Calculated properties

GGA-PBE gives LaEuO3 in P3m1 a net magnetization of 1.2 μB per atom. HSE predicts that a nanosheet of WMoS2Se2 has an IP of 5.9 eV. GGA-PBEsol gives wurtzite MgTe (+2.4% (0001) biaxial strain, out-of-plane dimension fixed) a calculated band gap Eg of 2.1 eV. Experimentally, unstrained MgTe (β, wurtzite, P63mc) has a band gap of 3.49 eV (direct). GGA-PBE predicts that CaCdAsI in Pmm2 has a Debye temperature from elastic wave velocities of 113.4 K. r²SCAN gives laffittite (AgHgAsS3) (-1.5% (001) biaxial strain) a mean atomic volume of 22 A^3/atom. When unstrained AgHgAsS3 (Cc) is measured, the volume is 21.86 Å³/atom (diffraction). r²SCAN predicts that Al3P2As in Imm2 has a bulk elastic modulus of 85 GPa. DFT-LDA gives Hf3VO8 in Amm2 a highest spin magnetic moment among all atomic sites of 0.985 Bohr magnetons. GGA-PBE predicts that ZnMn2Te4 in Fd-3m has an electronic DOS in a window of about ±0.4 eV centered on the Fermi energy of 0.474 states/eV per atom, a spin polarization P close to the Fermi level of 45.58 % and a highest spin magnetic moment among all atomic sites of 3.784 Bohr magnetons. GGA-PBEsol predicts that a nanosheet of PtSnS4 has an electron affinity χ of 4.9 eV. GW (G0W0 from PBEsol) gives γ-CuI in F-43m (-0.75% biaxial strain in the (111) plane) a calculated minimum direct band gap of 2.156 eV. In the lab, unstrained CuI (γ, F-43m) shows a band gap of 3.1 eV (direct). GGA-PBE gives WMoCo6 in P-6m2 (+1% axial strain in the [11-20] direction) a net magnetization of 0.2 μB per atom. SCAN gives Pd5InAs in P4/mmm (+2% (001) biaxial strain) an electronic DOS in a window of about ±0.2 eV centered on the Fermi energy of 0.199 states/eV per atom. PET-OMat-S (machine-learned potential) gives Ga5AlN6 in Cm a wavenumber of the lowest-lying optical phonon at the Brillouin zone centre (negative if imaginary) of 144.7 1/cm. GGA-PBEsol gives WMo2 in P-3m1 (-1.5% axial strain in the [0001] direction) an average transverse strain of 0.474 %. r2SCAN+D4 predicts that GaAlSb2 in R3m has a mean atomic volume of 29 A^3/atom. GGA-PBE gives GeSi2N4 in Pm (-0.75% (010) biaxial strain) an effective mass of electrons of 0.41 mₑ.